Computed values

1. Mg (space group Im-3m): MS2 theoretical band gap 0.00 eV; vs measured: Mg (P63/mmc): band gap = 0 eV (a metal, no gap)
2. antimony(III) telluride, 2D sheet, biaxial in-plane strain ε = -1.5%: HSEsol theoretical band gap 1.02 eV
3. cadmium metastannate (space group R32), biaxially strained by +3% in the (11-20) plane: PBE0@PBE theoretical band gap 2.38 eV; vs measured: unstrained CdSnO3 (perovskite): band gap = 3.0 eV
4. potassium chloride (space group P63/mmc): r2SCAN theoretical band gap 5.24 eV; vs measured: KCl (Fm-3m): band gap = 8.4 eV (direct)
5. HgMgSe2 (space group R-3m): vdW-DF-cx theoretical band gap 0.00 eV
6. lithium bismuthate (space group R-3c): LDA theoretical band gap 0.67 eV; vs measured: LiBiO3 (Pccn): optical gap = 1.7 eV (diffuse reflectance)
7. AlN, sheet, +0.8% uniaxial strain along a shortest lattice vector: GLLB-SC theoretical band gap 6.08 eV
8. silver aluminium sulfide (space group P3m1), uniaxial strain ε = +2% along [1-100]: GW (G0W0@PBE) theoretical band gap 2.77 eV; vs measured: unstrained AgAlS2 (chalcopyrite, I-42d): band gap = 3.13 eV
9. Au2Cu2In3Sn (space group Pmm2), biaxially strained by +1% in the (001) plane: r2SCAN theoretical band gap 0.00 eV
10. Cd2SeTe (space group R3m): PBEsol+D3 (remark: doubtful: the gap is so narrow that the bands may be crossed or inverted) theoretical band gap 0.10 eV
11. FeTi2S2Se2 (space group C2/m), at 5 GPa: GFN1-xTB (tight binding) (remark: doubtful: it relaxed to a cell whose proportions differ from the given one's by over 8%) theoretical band gap 0.00 eV
12. Mg3Al2N4 (space group C2/c): PBE+D3(BJ) theoretical band gap 2.83 eV
13. HZO (space group Pc), biaxially strained by -0.8% in the (001) plane: HSE06@PBE theoretical band gap 6.03 eV
14. AsIn3PSb (space group Pm): LDA theoretical band gap 0.00 eV
15. C4GeSi3 (space group P3m1), uniaxial strain ε = -1.5% along [0001]: WC theoretical band gap 1.93 eV
16. WVSe2Te2, sheet, +6% uniaxial strain along a shortest lattice vector: PBEsol theoretical band gap 0.00 eV
17. MnZnS2 (space group Cm), +0.75% biaxial strain in the (010) plane: PBEsol theoretical band gap 1.01 eV
18. stishovite (silicon dioxide), 6 GPa: HSE06 theoretical band gap 7.54 eV; vs measured: SiO2 (P42/mnm) at ambient pressure: optical gap = 8.75 eV (single crystal, 290 K, optical absorption threshold)
19. C7GeSi7Sn (space group P3m1), uniaxial strain ε = +0.5% along [0001]: r2SCAN theoretical band gap 0.00 eV
20. BiLi2O6Sb (space group R3): mBJ theoretical band gap 2.96 eV
21. Ba3Y2O6 (space group I4/mmm): HSEsol theoretical band gap 3.99 eV
22. InRbS2 (space group I-42d), 4.5 GPa: HSE06@PBE theoretical band gap 2.83 eV
23. C2MoW (space group Pmm2), +1.6% strain along [010], no Poisson relaxation: PW91 theoretical band gap 0.00 eV; vs measured: unstrained C2MoW (hexagonal, P-6m2): band gap = 0 eV (a metal, no gap)
24. Ga2SeTe, 2D sheet, +3% uniaxial strain along the shortest lattice vector: PBEsol theoretical band gap 1.04 eV